Q: What does r2SCAN meta-GGA give for Si6Ge5Sn [No. 1]?
A: The length of lattice vector a is 3.978 angstrom, the b-axis lattice constant is 6.889 angstrom and the c lattice constant is 10.51 angstrom.

Task: estimate the DFT (PBE) result for Sb substituting for S (site 1 of 5) in Zn6S5Se [Cm] (1 in 10).
Answer: length of lattice vector a 20.55 angstrom, b-axis lattice constant 3.911 angstrom, c lattice constant 6.781 angstrom, average distance from the dopant site to its 4 nearest neighbors 2.569 angstrom and relative change in mean atomic volume 3.445 %

Q: What does DFT (PBEsol) give for Hf substituting for In in rock-salt InN [Fm-3m] (1 in 16)?
A: The length of lattice vector a is 4.653 angstrom, the average distance from the dopant site to its 6 nearest neighbors is 2.244 angstrom and the relative change in mean atomic volume is 0.834 %.

Q: What does rev-vdW-DF2 give for TaPtSe4 [No. 164]?
A: The length of lattice vector a is 3.614 angstrom and the c lattice constant is 11.77 angstrom.

Task: estimate the DFT (PBE) result for Hf3TiNb2N6 [No. 12].
Answer: length of lattice vector a 13.78 angstrom, b-axis lattice constant 3.160 angstrom, c lattice constant 6.309 angstrom, D_calc 10.63 g/cm³, mean NN distance 2.201 angstrom and lattice angle β of the conventional cell 104.0 °

Task: estimate the r2SCAN meta-GGA result for P substituting for Ge in ordered Si0.5Ge0.5 [No. 156] (sublattice concentration 1/18).
Answer: length of lattice vector a 3.908 angstrom, c lattice constant 6.391 angstrom, average distance from the dopant site to its 4 nearest neighbors 2.351 angstrom and relative change in mean atomic volume -0.794 %

Q: What does DFT-LDA give for CdTe (cadmium(II) telluride)?
A: The length of lattice vector a is 6.423 angstrom, the D_calc is 6.018 g/cm³, the mean NN distance is 2.781 angstrom and the avg. distance from Te to its 4 NNs is 2.781 angstrom.
Experiment gives it a = 6.482 Å (zinc blende) and a density of 5.86 g/cm³ (cubic).

Task: estimate the r2SCAN meta-GGA result for O3-sodium cobalt oxide.
Answer: length of lattice vector a 2.882 angstrom, c lattice constant 15.48 angstrom, D_calc 5.098 g/cm³, mean NN distance 2.026 angstrom and shortest interatomic distance d_min 1.932 angstrom
Experimentally, it has a = 2.888, c = 15.599 Å (rhombohedral layered, 300 K, hexagonal setting, powder XRD).

Task: estimate the rev-vdW-DF2 result for Fe substituting for Mo (next to 6 Se) in MoSSe [No. 187] (sublattice concentration 1/8).
Answer: length of lattice vector a 3.227 angstrom, c lattice constant 12.63 angstrom, average distance from the dopant site to its 6 nearest neighbors 2.453 angstrom and relative change in mean atomic volume -0.699 %

Q: What does DFT (PBE) give for B substituting for Ge (next to 4 Ge) in SnGe2 [No. 164] (sublattice concentration 1/16)?
A: The length of lattice vector a is 4.217 angstrom, the c lattice constant is 10.43 angstrom, the average distance from the dopant site to its 4 nearest neighbors is 2.229 angstrom and the relative change in mean atomic volume is -4.123 %.

Task: estimate the DFT (PBEsol) result for Ta substituting for Hf in ordered Hf0.5Zr0.5 [No. 187] (sublattice concentration 1/18).
Answer: length of lattice vector a 3.164 angstrom, c lattice constant 5.049 angstrom, average distance from the dopant site to its 12 nearest neighbors 3.111 angstrom and relative change in mean atomic volume -0.571 %

Task: estimate the DFT (PBEsol) result for B substituting for N (next to 3 Nb and 3 Zr) in HfZr2NbN4 [No. 187] (sublattice concentration 1/16).
Answer: length of lattice vector a 3.119 angstrom, c lattice constant 10.85 angstrom, average distance from the dopant site to its 6 nearest neighbors 2.272 angstrom and relative change in mean atomic volume 1.016 %

Task: estimate the DFT (PBEsol) result for Ge2BiSbTe5 [No. 8].
Answer: length of lattice vector a 13.47 angstrom, b-axis lattice constant 6.059 angstrom, c lattice constant 9.515 angstrom, D_calc 6.696 g/cm³, mean NN distance 2.857 angstrom and lattice angle β of the conventional cell 134.6 °

Q: What does DFT (PBEsol) give for Ge3N4 (germanium(IV) nitride) [No. 220]?
A: The length of lattice vector a is 6.811 angstrom.

Task: estimate the r2SCAN meta-GGA result for TiTaVC3 [No. 107].
Answer: length of lattice vector a 3.069 angstrom, c lattice constant 12.96 angstrom, D_calc 8.589 g/cm³, mean NN distance 2.101 angstrom and avg. distance from V to its 6 NNs 2.155 angstrom

Task: estimate the DFT-LDA result for CoAl6 [No. 166].
Answer: length of lattice vector a 2.792 angstrom and c lattice constant 45.56 angstrom

Q: What does DFT (PBE) give for S substituting for As in sperrylite (platinum diarsenide) (doped with 6.25% sulfur)?
A: The length of lattice vector a is 6.059 angstrom, the average distance from the dopant site to its 4 nearest neighbors is 2.495 angstrom and the relative change in mean atomic volume is 0.051 %.

Task: estimate the DFT (PBEsol) result for N substituting for P in Pd3In2PCl [No. 160] (sublattice concentration 1/4).
Answer: length of lattice vector a 5.710 angstrom, c lattice constant 13.59 angstrom, average distance from the dopant site to its 3 nearest neighbors 2.003 angstrom and relative change in mean atomic volume -1.463 %

Q: What does DFT (PBE) give for S substituting for As (site 1 of 2) in Al5PAs2Sb2 [No. 1] (sublattice concentration 1/6)?
A: The length of lattice vector a is 4.165 angstrom, the b-axis lattice constant is 5.848 angstrom, the c lattice constant is 10.95 angstrom, the average distance from the dopant site to its 4 nearest neighbors is 2.501 angstrom and the relative change in mean atomic volume is -0.862 %.

Q: What does DFT (PBE) give for Sr substituting for K (site 2 of 3) in ordered KCl0.8Br0.2 [No. 166] (doped with 20% strontium)?
A: The length of lattice vector a is 4.417 angstrom and the c lattice constant is 59.04 angstrom.

Q: What does r2SCAN meta-GGA give for W2Mo [No. 69]?
A: The length of lattice vector a is 3.166 angstrom, the b-axis lattice constant is 4.481 angstrom, the c lattice constant is 13.43 angstrom, the D_calc is 16.16 g/cm³, the mean NN distance is 2.740 angstrom and the avg. distance from W to its 8 NNs is 2.743 angstrom.

Q: What does r2SCAN+rVV10 give for N substituting for S in PdSeS [P21/c] (1 in 8)?
A: The length of lattice vector a is 5.541 angstrom, the b-axis lattice constant is 5.642 angstrom, the c lattice constant is 7.719 angstrom, the average distance from the dopant site to its 3 nearest neighbors is 1.977 angstrom and the relative change in mean atomic volume is -2.238 %.

Task: estimate the DFT (PBEsol) result for Cu substituting for Co (site 1 of 4) in MnCo7 [No. 166] (sublattice concentration 1/28).
Answer: length of lattice vector a 3.936 angstrom, c lattice constant 19.33 angstrom, average distance from the dopant site to its 8 nearest neighbors 2.434 angstrom and relative change in mean atomic volume 0.195 %

Q: What does PBE+D3(BJ) give for S (sulphur) [No. 154] (remark: doubtful)?
A: The length of lattice vector a is 4.269 angstrom.

Q: What does DFT (PBE) give for Cd substituting for Au in AuAg [No. 166] (doped with 25% cadmium)?
A: The length of lattice vector a is 2.945 angstrom, the c lattice constant is 14.51 angstrom and the average distance from the dopant site to its 12 nearest neighbors is 2.950 angstrom.

Task: estimate the r2SCAN+rVV10 result for TaMoSe4 [No. 8].
Answer: length of lattice vector a 12.95 angstrom, b-axis lattice constant 3.388 angstrom and c lattice constant 5.880 angstrom

Q: What does r2SCAN meta-GGA give for As substituting for Si in TiGeSi [F222] (1 in 12)?
A: The length of lattice vector a is 4.911 angstrom, the b-axis lattice constant is 8.449 angstrom, the c lattice constant is 8.654 angstrom, the average distance from the dopant site to its 10 nearest neighbors is 2.759 angstrom and the relative change in mean atomic volume is 0.509 %.

Task: estimate the PBE+D3(BJ) result for TaWS2Se2 [No. 187].
Answer: length of lattice vector a 3.282 angstrom and c lattice constant 12.40 angstrom

Task: estimate the DFT (PBE) result for GaAl3As4 [Pm].
Answer: length of lattice vector a 6.657 angstrom, b-axis lattice constant 4.047 angstrom and c lattice constant 7.007 angstrom

Q: What does DFT (PBEsol) give for Se substituting for N in TiN (titanium mononitride) [No. 139] (-0.75% (001) epitaxial strain, dopant fraction 1/16)?
A: The length of lattice vector a is 2.951 angstrom, the c lattice constant is 4.321 angstrom, the average distance from the dopant site to its 6 nearest neighbors is 2.326 angstrom and the relative change in mean atomic volume is 2.434 %.

Task: estimate the DFT (PBEsol) result for pyrite-type ZnSe2 [Pa-3].
Answer: length of lattice vector a 6.234 angstrom, D_calc 6.124 g/cm³, mean NN distance 2.458 angstrom and shortest interatomic distance d_min 2.378 angstrom
Experiment gives it a = 6.29 Å (pyrite, synthesized under high pressure).

Task: estimate the r2SCAN+rVV10 result for PbSb2Te4 [R-3m].
Answer: length of lattice vector a 4.367 angstrom and c lattice constant 42.40 angstrom
Measurements on it find a = 4.35, c = 41.712 Å (X-ray diffraction).